Calculated properties

Within DFT-PBE, As₂CaIn₂ (#194) is found to have a mass density of 5.04 g/cm3, an E_hull (compound itself excluded from the hull) of -31 meV atom⁻¹, an atomisation energy per atom of 3.10 eV/atom and a total density of states (TDOS) at E_F of 0.008 per eV per atom. Within derived from G0W0@HSE06, H₂I₂K (#115) (start: HSE06) is found to have a one-shot GW bandgap correction ΔE_g on top of HSE06 of 0.90 eV. thallium hexafluorophosphate (TlPF₆) (#166) was studied in r²SCAN+rVV10, where its volume per atom equals 14 Å³/atom. As measured, TlPF6 (Pa-3) has a volume of 15.64 Å³/atom (diffraction). Within DFT-r2SCAN, Ga2TeS2 (I41md) is found to have a mass density of 4.22 g/cm3, an E_hull (compound itself excluded from the hull) of -22 meV atom⁻¹ and an atomisation energy per atom of 3.47 eV/atom. Ba₂NbO₆Pr (#148) was studied in G0W0@r²SCAN (remark: 4f levels left out), where its G0W0-corrected r2SCAN minimum direct band gap equals 5.06 eV and its energy of the minimum direct gap above E_g in r²SCAN-based G₀W₀ equals 0.00 eV. Within DFT-PBE, DyNi₂Si₂ (#139) is found to have a B_0 of 138 GPa. BLiN₄Si₂ (#7) was studied in a learned potential, on a structure that the potential relaxed and DFT didn't, where its MLIP-relaxed volume (no DFT relaxation) equals 8.28 Å³/atom, its ΔE_f with both energy and relaxation from an ML potential instead of DFT equals -1.140 eV/atom and its ΔE_MLIP vs. competing phases (MLIP-relaxed, not DFT-relaxed) equals 166 meV atom⁻¹. KMg4AsP2 (R-3m) (start: r²SCAN) was studied in GW (G0W0@r²SCAN), where its calculated energy gap equals 2.5 eV. iron(III) niobate (FeNbO₄) (#109) (transition: Néel) was studied in r²SCAN fit to orders, where its T_N^MF (total-energy mapping) equals 456 K, its Curie-Weiss temperature from energy mapping equals -630 K, its magnon band width W_mag (fit to spin configurations) equals 50 meV and its spin-wave velocity (total-energy mapping) equals 15.0 km/s. Experimentally, FeNbO4 (monoclinic, P2/c) has a Curie-Weiss temperature of -122 K (fit above 60 K, minor α-Fe2O3 impurity, Curie-Weiss fit). CsPbSb (#44) was studied in DFT-HSE06, where its calculated smallest valence-to-conduction band separation at the same k-point equals 0.89 eV. Within r²SCAN+rVV10, Tl2TeSe4 (Cmcm) is found to have a B_0 of 30 GPa. Within DFT-r2SCAN, CaIn₂Te₄ (#97) is found to have a magnetic moment of 0.0 μB/atom.